Formula & Symmetry & Case & Method & Remark & Result & experiment \\
\hline
TiNbCoSi2 & #119 & - & hybrid DFT (HSE06) & without LO-TO splitting & top zone-centre optical mode 560 cm⁻¹ & - \\
Ca2PI & #166 & - & HSE06@PBE & - & computed direct band gap 2.775 eV & - \\
GeSi11 & #156 & - & DFT (PBEsol) & without LO-TO splitting & top zone-centre optical mode 499 cm⁻¹ & - \\
GaB2As2Sb & #44 & - & hybrid DFT (HSE06) & doubtful: it includes the strain energy of another functional's geometry & formation energy from the elements 0.08 eV/atom & - \\
SrCu2SiS4 & #121 & +3.6% biaxial strain in the (001) plane, other dimensions held & DFT (r2SCAN) & - & computed direct band gap 1.692 eV & unstrained SrCu2SiS4 (P31): smallest direct gap 3.4 eV (powder, diffuse reflectance) \\
Rb2LiBi & #63 & - & hybrid DFT (HSE06) & without LO-TO splitting & top zone-centre optical mode 410 cm⁻¹ & - \\
CoCu2 & P-62m & - & DFT (PBEsol) & - & total magnetic moment per atom 0.53 μ_B/atom & - \\
ordered Ba0.5Sr0.5La2ZnO5 & #97 & - & r2SCAN+D3(BJ)-ATM & - & electron band mass 0.89 mₑ & - \\
silicon phosphide & #166 & - & rev-vdW-DF2 & - & formation energy from the elements -0.14 eV/atom & SiP (Cmc21): formation enthalpy -15 kcal/mol \\
ordered Y3CuAl0.5In1.5 & #107 & - & DFT (r2SCAN) & - & min. optical phonon freq. at Γ (imag. as negative) 39.02 cm⁻¹ & - \\
Sn4Ge7Si & P3m1 & - & GFN1-xTB (tight binding) & - & elastic modulus C44 14.72 GPa; Voigt-Reuss-Hill Poisson ratio ν_VRH 0.372; hardness (Vickers, empirical estimate) 2.585 GPa; aggregate compressional wave velocity V_P 3.999 km/s; v_t (polycrystal) 1.806 km/s; Debye temperature derived from elastic moduli 203.0 K & - \\
Na2PtI6 & R-3 & +3% uniaxial strain along [11-20], other dimensions held & r2SCAN+D3(BJ) & - & mean NN distance 2.810 Å; smallest first-neighbour distance of sodium 3.182 Å; longest Na–neighbour distance in the first coordination sphere 3.258 Å & - \\
LiTaN2 & I-42d & - & hybrid DFT (HSE06) & - & bulk modulus B 80 GPa & - \\
Fr2ZnH4 & I4/mmm & - & DFT (PBEsol) & - & min. optical phonon freq. at Γ (imag. as negative) -415.8 cm⁻¹; relative permittivity ε_r (electronic contribution, averaged over directions) 5.524; n_avg (long-wavelength limit, mean over directions) 2.350 & - \\
Mg3Y & #221 & - & WC & - & electronic density of states near the Fermi level (within about 0.2 eV) 0.903 states/eV per atom; average v_F 4.443 10⁵ m/s & - \\
ordered CaZn0.5Hg0.5As & #8 & - & N12 & - & excess enthalpy over a mechanical mixture of C2/m CaZnAs and C2/m CaHgAs -11.06 meV per atom & - \\